{"compound": "AlFeLa2O6", "space_group": "No. 12", "method": "DFT (PBEsol)", "remark": "not the ground state", "computed E_LUMO − E_HOMO [eV]": 0.414}
{"compound": "Ta2WV2C5", "space_group": "No. 160", "system": "W_Ta^0 (site 1 of 2), 40-atom cell, from the pure elements", "method": "HSE06 hybrid DFT", "remark": "doubtful: it includes the strain energy of another functional's geometry", "formation energy [eV]": 1.74}
{"compound": "MnCa2Br6", "space_group": "No. 162", "system": "Ar_i^0, 27-atom cell", "method": "rVV10", "computed width of the largest electronic gap close to EF [eV]": 1.918, "computed E_LUMO − E_HOMO [eV]": 1.918}
{"compound": "SnSCNF", "space_group": "No. 62", "measured": "a = 7.594, b = 4.303, c = 11.946 Å (single crystal, 100 K, single-crystal X-ray diffraction, on the paper's own axes)", "method": "rVV10", "unit-cell parameter a [Å]": 7.801, "cell parameter along the b axis [Å]": 4.323, "c lattice constant [Å]": 11.67}
{"compound": "Ti4NbGa3", "space_group": "I4/mmm", "method": "HSE06 hybrid DFT", "remark": "doubtful: it includes the strain energy of another functional's geometry", "enthalpy of formation [eV atom⁻¹]": -0.44}
{"compound": "CrTi2Zr2N5", "space_group": "No. 107", "system": "V_Ti^0 (site 1 of 2), 50-atom cell, from the pure elements", "method": "r²SCAN+rVV10", "remark": "not the ground state", "formation energy [eV]": 3.53}
{"compound": "TlHgRbCl6", "space_group": "No. 149", "system": "Li_i^0, 27-atom cell", "method": "DD-PBE0", "computed width of the largest electronic gap close to EF [eV]": 3.007, "largest local magnetic moment (spin contribution) [μ_B]": 0.110}
{"compound": "TlAsTe2", "space_group": "R-3m", "method": "r2SCAN meta-GGA", "Voigt–Reuss–Hill shear modulus [GPa]": 22.12, "Young's modulus (Voigt–Reuss–Hill average) [GPa]": 55.23, "C11 [GPa]": 75.80, "C12 [GPa]": 17.12, "C13 [GPa]": 25.79, "C33 [GPa]": 45.74}
{"compound": "AlIn2P3", "space_group": "No. 8", "system": "(010)-oriented surface, 18.3 Å film", "method": "HSE12", "ionisation energy [eV]": 5.93}
{"compound": "Mo3WSe6Te2", "space_group": "No. 8", "method": "r²SCAN+D3(BJ)", "computed width of the largest electronic gap close to EF [eV]": 0.849, "computed E_LUMO − E_HOMO [eV]": 0.849}
{"compound": "BaSrAl4O8", "space_group": "Imm2", "method": "MACE-MPA-0 (machine-learned potential)", "Voigt–Reuss–Hill shear modulus [GPa]": 48.02, "Young's modulus (Voigt–Reuss–Hill average) [GPa]": 119.8, "Poisson's ratio (Voigt–Reuss–Hill average)": 0.247}
{"compound": "Cu4Y3Si4", "space_group": "No. 12", "system": "Zn_Cu, 1 in 12", "method": "DFT (PBEsol)", "ΔE_sub [eV]": 0.11}
{"compound": "Pd6Sr2BSi", "space_group": "No. 166", "system": "La_Sr, 1 in 8", "method": "SOGGA", "ΔE_sub [eV]": -0.79}
{"compound": "Al19MgMo4", "space_group": "No. 5", "system": "far pair", "method": "vdW-DF3-opt2", "average DOS within approximately ±0.4 eV of the Fermi level [states/eV per atom]": 0.238}
{"compound": "TiNaRb2F6", "space_group": "No. 225", "method": "DFT (PBEsol)", "average DOS within approximately ±0.4 eV of the Fermi level [states/eV per atom]": 0.420, "degree of spin polarisation around EF [%]": 99.64, "largest local magnetic moment (spin contribution) [μ_B]": 0.762}
{"compound": "Pd5Ir", "space_group": "No. 187", "system": "(11-20)-oriented surface, 4.1 Å film", "method": "r2SCAN meta-GGA", "workfunction [eV]": 4.69}
{"compound": "ZnMoO4", "system": "substitutional B on the Zn site in a sheet, 1 in 6", "method": "DFT (PBEsol)", "remark": "doubtful: the cell isn't fully relaxed", "ΔE_sub [eV]": -0.20}
{"compound": "CaRuBi2O8", "space_group": "P2/m", "method": "HSE06 hybrid DFT", "average DOS within approximately ±0.4 eV of the Fermi level [states/eV per atom]": 0.139}
{"compound": "Al8Ge", "space_group": "I4/mmm", "system": "neutral Ge-on-Al antisite (next to 11 Al and 1 Ge), 27-atom cell", "method": "MS2", "remark": "doubtful", "average DOS within approximately ±0.4 eV of the Fermi level [states/eV per atom]": 0.428}
{"compound": "NbTaSi2P2", "space_group": "No. 99", "method": "DFT-LDA", "average DOS within approximately ±0.4 eV of the Fermi level [states/eV per atom]": 0.234}
{"compound": "full-Heusler Co2CrGe", "system": "(110)-oriented surface, 4.0 Å film", "method": "WC", "total magnetic moment per atom [μB/atom]": 0.56}
{"compound": "AuCs5Br4", "space_group": "No. 139", "system": "(110)-oriented surface, 14.4 Å film", "method": "SCAN+rVV10", "CBM depth below vacuum [eV]": 1.66}
{"compound": "Cs3H2F", "space_group": "No. 164", "system": "Cs_i^0, 24-atom cell", "method": "r²SCAN+D3(BJ)-ATM", "net magnetic moment of the simulation cell (spin only) [μ_B]": 1, "largest local magnetic moment (spin contribution) [μ_B]": 0.035}
{"compound": "Sn5CdTeS5", "space_group": "No. 8", "method": "SevenNet-l3i5 (machine-learned potential)", "Voigt–Reuss–Hill shear modulus [GPa]": 10.93, "Young's modulus (Voigt–Reuss–Hill average) [GPa]": 29.26, "maximum zone-centre phonon frequency ω_max of the modelled cell [cm^-1]": 225.4, "Poisson's ratio (Voigt–Reuss–Hill average)": 0.339, "polycrystalline longitudinal sound velocity [km s⁻¹]": 2.925, "transverse acoustic velocity vT in polycrystalline form [km s⁻¹]": 1.445}
{"compound": "CoPdAg2F6", "space_group": "No. 2", "system": "(110)-oriented surface, 6.4 Å film", "method": "DFT (PBEsol)", "CBM depth below vacuum [eV]": 6.66}
{"compound": "CsCl-type potassium fluoride", "system": "(110)-oriented surface, 13.5 Å film", "measured": "bulk KF (rocksalt, Fm-3m): band gap 10.7 eV", "method": "HLE17", "computed minimum vertical band gap [eV]": 6.172}
{"compound": "AlPdBaSi2", "space_group": "No. 119", "system": "K_Ba, 1 in 5", "method": "r2SCAN meta-GGA", "ΔE_sub [eV]": 1.59}
{"compound": "Cu3Ag7", "space_group": "No. 123", "system": "(110)-oriented surface, 4.0 Å film", "method": "r²SCAN+rVV10", "average DOS within approximately ±0.2 eV of the Fermi level [states/eV per atom]": 0.290}
{"compound": "V2Ta2PbO11", "space_group": "No. 166", "method": "HSE06 hybrid DFT", "median energy of optical excitations [eV]": 8.010}
{"compound": "CrMoW2N4", "space_group": "No. 187", "system": "(11-20)-oriented surface, 4.2 Å film", "method": "DFT (PBEsol)", "computed band gap Eg [eV]": 0.00}
{"compound": "ScY2Mg", "space_group": "No. 99", "method": "r2SCAN meta-GGA", "unit-cell parameter a [Å]": 3.613, "c lattice constant [Å]": 8.732}
{"compound": "Zn4Pd3Mg2", "space_group": "No. 12", "system": "(010)-oriented surface, 5.9 Å film", "method": "r2SCAN meta-GGA", "surface formation energy [J/m^2]": 1.30}